Simulation summary

tetragonal Pb$_2$TiSnO$_6$ (space group P4mm, no. 99), -1.2% uniaxial strain along [001] / LDA / lattice parameter a 5.594 Å / cell parameter along the c axis 4.062 Å / ρ 8.843 g/cm^3 / average nearest-neighbor distance ⟨d$_{NN}$⟩ 2.036 Å / smallest first-neighbour distance of titanium 1.770 Å / longest Ti bond length in the first coordination shell 1.948 Å
wurtzite gallium arsenide, at 1 GPa / PBE / lattice parameter a 4.045 Å / cell parameter along the c axis 6.664 Å / ρ 5.087 g/cm^3 / average nearest-neighbor distance ⟨d$_{NN}$⟩ 2.482 Å / smallest first-neighbour distance of gallium 2.482 Å / longest Ga bond length in the first coordination shell 2.493 Å; vs experimental value: GaAs (F-43m) at ambient pressure: density = 5.32 g/cm³ (semi-insulating); GaAs (P63mc) at ambient pressure: a = 3.989, c = 6.564 Å (powder)
orthorhombic Au$_2$AgSn (space group Amm2, no. 38), +4.5% uniaxial strain along [001] / PBEsol / lattice parameter a 4.690 Å / b-axis lattice constant 5.807 Å / cell parameter along the c axis 10.89 Å / ρ 13.89 g/cm^3 / average nearest-neighbor distance ⟨d$_{NN}$⟩ 2.893 Å / smallest first-neighbour distance of gold 2.884 Å
wurtzite cadmium telluride (space group P6$_3$mc, no. 186), -1% uniaxial strain along [1-100] / PBEsol / lattice parameter a 4.540 Å / cell parameter along the c axis 7.509 Å / ρ 5.903 g/cm^3 / average nearest-neighbor distance ⟨d$_{NN}$⟩ 2.794 Å / smallest first-neighbour distance of cadmium 2.794 Å / longest Cd bond length in the first coordination shell 2.804 Å; vs experimental value: unstrained CdTe (hexagonal, P63mc): a = 4.57, c = 7.47 Å; unstrained CdTe (wurtzite, P63mc): density = 5.9 g/cm³ (300 K)
In3GaAs2Sb2 (space group P-4m2) / PBE / lattice parameter a 4.464 Å / cell parameter along the c axis 12.61 Å / ρ 5.336 g/cm^3 / average nearest-neighbor distance ⟨d$_{NN}$⟩ 2.700 Å / smallest first-neighbour distance of arsenic 2.699 Å / longest As bond length in the first coordination shell 2.699 Å
monoclinic ZrTi$_2$FeNi$_2$ (space group P2$_1$/m, no. 11), +2% biaxial strain in the (001) plane / PBEsol / lattice parameter a 3.055 Å / b-axis lattice constant 4.184 Å / cell parameter along the c axis 13.38 Å / ρ 7.014 g/cm^3 / average nearest-neighbor distance ⟨d$_{NN}$⟩ 2.478 Å / smallest first-neighbour distance of iron 2.504 Å
W₂TaMoP₄ (space group P-6m2) / PBE / lattice parameter a 3.257 Å / cell parameter along the c axis 25.98 Å / ρ 10.70 g/cm^3 / average nearest-neighbor distance ⟨d$_{NN}$⟩ 2.476 Å
orthorhombic ZrTiSiGe (space group Pmm2, no. 25) / LDA / lattice parameter a 3.700 Å / b-axis lattice constant 7.396 Å / cell parameter along the c axis 4.757 Å / ρ 6.118 g/cm^3 / average nearest-neighbor distance ⟨d$_{NN}$⟩ 2.604 Å
Pd6GeBi (space group R-3m), -1.5% biaxial strain in the (0001) plane / r2SCAN / lattice parameter a 4.441 Å / cell parameter along the c axis 22.45 Å / ρ 11.95 g/cm^3 / average nearest-neighbor distance ⟨d$_{NN}$⟩ 2.636 Å / smallest first-neighbour distance of bismuth 2.826 Å / longest Bi bond length in the first coordination shell 3.129 Å
CuInC2O6 (space group R-3), +0.75% biaxial strain in the (0001) plane / PBE / lattice parameter a 4.886 Å / cell parameter along the c axis 15.96 Å / ρ 4.505 g/cm^3 / average nearest-neighbor distance ⟨d$_{NN}$⟩ 1.489 Å / smallest first-neighbour distance of indium 2.207 Å / longest In bond length in the first coordination shell 2.207 Å
monoclinic Zr$_2$VN$_3$ (space group C2/m, no. 12), +1% biaxial strain in the (001) plane / PBEsol / lattice parameter a 13.61 Å / b-axis lattice constant 3.183 Å / cell parameter along the c axis 3.176 Å / ρ 6.837 g/cm^3 / average nearest-neighbor distance ⟨d$_{NN}$⟩ 2.140 Å / smallest first-neighbour distance of nitrogen 2.112 Å
rhombohedral Ga$_3$AlP$_4$ (space group R3m, no. 160), at 4.5 GPa / PBE / lattice parameter a 3.827 Å / cell parameter along the c axis 74.96 Å / ρ 3.773 g/cm^3 / average nearest-neighbor distance ⟨d$_{NN}$⟩ 2.342 Å / smallest first-neighbour distance of gallium 2.341 Å / longest Ga bond length in the first coordination shell 2.348 Å
Mo2S2SeTe (space group P3m1) / PBE+D3(BJ) / lattice parameter a 3.261 Å / cell parameter along the c axis 12.63 Å / ρ 6.601 g/cm^3 / average nearest-neighbor distance ⟨d$_{NN}$⟩ 2.500 Å / smallest first-neighbour distance of molybdenum 2.425 Å / longest Mo bond length in the first coordination shell 2.697 Å
monoclinic Nb$_2$Se$_3$ (space group P2$_1$/m, no. 11), -1.2% uniaxial strain along [100] / PBE / lattice parameter a 6.562 Å / b-axis lattice constant 3.447 Å / cell parameter along the c axis 9.319 Å / ρ 6.859 g/cm^3 / average nearest-neighbor distance ⟨d$_{NN}$⟩ 2.586 Å / smallest first-neighbour distance of selenium 2.523 Å; vs experimental value: Nb2Se3 (P21/m): a = 6.503, b = 3.434, c = 9.215 Å (diffraction, on the paper's own axes); unstrained Nb2Se3 (Mo2S3 type, P21/m): density = 7.012 g/cm³ (X-ray density, X-ray diffraction)
monoclinic Mg$_2$CdZnO$_4$ (space group Pm, no. 6), +1.6% biaxial strain in the (001) plane / PBEsol / lattice parameter a 5.412 Å / b-axis lattice constant 3.378 Å / cell parameter along the c axis 5.716 Å / ρ 4.615 g/cm^3 / average nearest-neighbor distance ⟨d$_{NN}$⟩ 2.001 Å / smallest first-neighbour distance of zinc 1.967 Å
orthorhombic SnSi$_5$Ge$_6$ (space group Pmm2, no. 25), -1.5% uniaxial strain along [010] / PBEsol / lattice parameter a 3.992 Å / b-axis lattice constant 11.82 Å / cell parameter along the c axis 5.664 Å / ρ 4.319 g/cm^3 / average nearest-neighbor distance ⟨d$_{NN}$⟩ 2.409 Å / smallest first-neighbour distance of germanium 2.381 Å
orthorhombic Pb$_2$SSe (space group Pmm2, no. 25), +1% uniaxial strain along [010] / PBE / lattice parameter a 4.317 Å / b-axis lattice constant 6.175 Å / cell parameter along the c axis 4.352 Å / ρ 7.520 g/cm^3 / average nearest-neighbor distance ⟨d$_{NN}$⟩ 2.978 Å / smallest first-neighbour distance of sulfur 2.917 Å
tetragonal NaLiAsPN$_4$ (space group I$\bar{4}$, no. 82), +0.75% uniaxial strain along [001] / PBEsol / lattice parameter a 4.936 Å / cell parameter along the c axis 7.196 Å / ρ 3.635 g/cm^3 / average nearest-neighbor distance ⟨d$_{NN}$⟩ 1.821 Å / smallest first-neighbour distance of nitrogen 1.649 Å / longest N bond length in the first coordination shell 1.811 Å
trigonal Cd$_3$ZnSe$_2$Te$_2$ (space group P3m1, no. 156) / PBE / lattice parameter a 4.447 Å / cell parameter along the c axis 14.64 Å / ρ 5.403 g/cm^3 / average nearest-neighbor distance ⟨d$_{NN}$⟩ 2.677 Å / smallest first-neighbour distance of zinc 2.481 Å / longest Zn bond length in the first coordination shell 2.652 Å
trigonal Sn$_2$GeSiO$_8$ (space group P3m1, no. 156) / PBEsol / lattice parameter a 5.701 Å / cell parameter along the c axis 9.889 Å / ρ 2.780 g/cm^3 / average nearest-neighbor distance ⟨d$_{NN}$⟩ 1.750 Å
monoclinic CsMnSe$_2$O$_8$ (space group C2, no. 5) / PBE+U / lattice parameter a 9.223 Å / b-axis lattice constant 5.419 Å / cell parameter along the c axis 9.062 Å / lattice angle β of the conventional cell 91.70 °
kochkarite (PbBi4Te7) (space group P-3m1), +0.75% biaxial strain in the (0001) plane / PBE+D3(BJ) / lattice parameter a 4.442 Å / cell parameter along the c axis 23.62 Å / ρ 7.964 g/cm^3 / average nearest-neighbor distance ⟨d$_{NN}$⟩ 3.123 Å / smallest first-neighbour distance of bismuth 3.072 Å / longest Bi bond length in the first coordination shell 3.250 Å; vs experimental value: unstrained PbBi4Te7 (kochkarite, P-3m1): density = 7.94 g/cm³ (measured specific gravity, natural mineral); unstrained PbBi4Te7 (trigonal, P-3m1): a = 4.426 Å
cubic strontium fluoride (space group Fm$\bar{3}$m, no. 225) / PBEsol / lattice parameter a 5.768 Å / ρ 4.349 g/cm^3 / average nearest-neighbor distance ⟨d$_{NN}$⟩ 2.497 Å; vs experimental value: a = 5.781 Å (fluorite), density = 4.24 g/cm³ (293 K)
CuS (space group P42/mmc), at 5 GPa / PBE / lattice parameter a 3.394 Å / cell parameter along the c axis 5.994 Å / ρ 4.599 g/cm^3 / average nearest-neighbor distance ⟨d$_{NN}$⟩ 2.264 Å / smallest first-neighbour distance of copper 2.264 Å / longest Cu bond length in the first coordination shell 2.264 Å; vs experimental value: CuS (hexagonal, P63/mmc) at ambient pressure: density = 4.6 g/cm³ (298 K)